Computed values

crystal  space group  method  result  observed
dirhodium trioxide  R-3c, no. 167  SCAN  volume per atom 11 Å³ per atom  -
Cd4I3P2  Pbca, no. 61  LDA  lattice constant a 12.315 Å; cell length b 12.791 Å; length of lattice vector c 12.429 Å  a = 12.654, b = 12.89, c = 12.725 Å (diffraction, on the paper's own axes)
antifluorite dilithium selenide  -  r²SCAN+D3  formation energy from the elements -1.5 eV/atom  formation enthalpy = -442.3 kJ/mol (calorimetry)
B4Cr3  Immm, no. 71  PBE+D3  spin moment at the Cr site 0.00 μB  -